First-principles data

Crystal & Space group & System & Method & Result & expt. \\
\hline
Hf1 Nb1 O8 Ta2 & Imm2 & biaxial ε$_∥$ = +0.8%, (100) plane & DFT-r2SCAN & cell volume per atom 12.1 Å³ per atom & - \\
Cd (cadmium metal) & P6/mmm & - & DFT-PBE & cell volume per atom 23.6 Å³ per atom & Cd (P63/mmc): volume 21.59 Å³/atom (diffraction) \\
Au (gold) & Fm$\bar{3}$m & P = 8 GPa & DFT-r2SCAN & DOS within ~0.2 eV of E$_F$ 0.263 states/eV per atom; average v$_F$ 14.46 10⁵ m/s & - \\
In1 N5 Sc3 Y1 & R3m & - & DFT-PBE & calculated minimum direct band gap 1.360 eV & - \\